First-principles data

We ran HSEsol on BaZnAsF (P4/nmm, No. 129) and found that its computed minimum direct energy gap is 0.977 eV.
When Cu2HPSe4 (P1, No. 1) is calculated with LC-ωPBE, the computed minimum direct energy gap is 5.952 eV.
When CuHfNS (R-3m, No. 166) is calculated with TASK, the computed minimum direct energy gap is 2.074 eV.
When C4H5BrIN3 (P-1, No. 2) is calculated with DD-r²SCANH, the computed minimum direct energy gap is 4.386 eV.
When BaLaNSe (Pca2_1, No. 29) is calculated with CAM-B3LYP, the computed minimum direct energy gap is 5.032 eV.
We ran HSE06 hybrid DFT on CuGa2PS2 (I-4m2, No. 119) and found that its computed minimum direct energy gap is 1.588 eV and its directional harmonic mean hole mass ⟨1/mh*⟩⁻¹ is 0.404 m_e.
When Y2SeO6 (I-42m, No. 121) is calculated with TPSSh, the computed minimum direct energy gap is 5.084 eV.
As measured, unstrained Ga2O3 (α (corundum), R-3c) has a smallest direct gap of 5.3 eV. We ran vdW-DF-cx on α-Ga2O3 (R-3c) (-2.4% biaxial strain in the (10-10) plane) and found that its computed minimum direct energy gap is 3.196 eV.
We ran LAK on Mg2ZrTiN4 (P2/m, No. 10) and found that its computed minimum direct energy gap is 1.120 eV.
We ran DD-PBE0 on Ba3SnS4 (P4/mmm) and found that its computed minimum direct energy gap is 1.521 eV.
In experiments on GeO2 (rutile, P42/mnm), the band gap is 4.68 eV (10 K, optical absorption). We ran GW (G₀W₀@HSE06) on α-cristobalite GeO2 (P4_12_12, No. 92) and found that its computed minimum direct energy gap is 7.197 eV.
When Ba6HfSn3O14 (Amm2, No. 38) is calculated with mBJ, the computed minimum direct energy gap is 4.151 eV.
We ran TPSS on Pb3S2Te (Immm, No. 71) and found that its computed minimum direct energy gap is 0.327 eV.
In experiments on unstrained MgWO4 (wolframite, P2/c), the band gap is 4.06 eV (direct, optical absorption). We ran r2SCAN meta-GGA on wolframite-type MgWO4 (P2/c) (+1% biaxial strain in the (001) plane, other dimensions held) and found that its computed minimum direct energy gap is 3.784 eV.
When Pb3Mg3SSe5 (P3m1, No. 156) (+1.5% shear, axes [0001] and [1-100]) is calculated with HSE06 hybrid DFT, the computed minimum direct energy gap is 1.404 eV, the E_strain is 0.689 meV atom⁻¹ and the shear stress is 0.608 GPa.
We ran r2SCAN meta-GGA on Sn3Ge2SiN8 (R3m) and found that its computed minimum direct energy gap is 1.118 eV.
When BaAl2TiO6 (P4/mmm) (on the lattice of BaAl2HfO6) is calculated with evGW0@r²SCAN, the computed minimum direct energy gap is 2.098 eV.
We ran HSE06 hybrid DFT on Sr3HfGeO7 (I4mm) and found that its computed minimum direct energy gap is 4.838 eV.
We ran r²SCANh on Al3Ga3S6TeSe2 (Cm) (+1% biaxial strain in the (001) plane) and found that its computed minimum direct energy gap is 1.748 eV.
We ran r²SCAN+D3(BJ) on Bi2AsSe2 (C2/m, No. 12) (2 GPa) (remark: doubtful: the gap is so narrow that the bands may be crossed or inverted) and found that its computed minimum direct energy gap is 0.273 eV.
We ran DFT-LDA on C6H12Te2 (P-1, No. 2) and found that its computed minimum direct energy gap is 1.228 eV.
When Y6ScInN8 (P2/m, No. 10) (-1.6% [100] uniaxial strain) is calculated with evGW0@r²SCAN, the computed minimum direct energy gap is 1.071 eV.
When AgYS2 (R3m, No. 160) is calculated with HSEsol, the computed minimum direct energy gap is 3.197 eV, the directional harmonic mean hole mass ⟨1/mh*⟩⁻¹ is 0.543 m_e and the optical transition energy (median) is 6.394 eV.
We ran DFT-LDA on ZnIn4P4Te (R3m, No. 160) and found that its computed minimum direct energy gap is 0.307 eV.